First-principles data

Measurements on AgZr (P4/nmm) find a volume of 19.85 Å³/atom (diffraction). At the r²SCAN level, AgZr (space group R-3m, no. 166) shows a volume of 20.0 Å³/atom.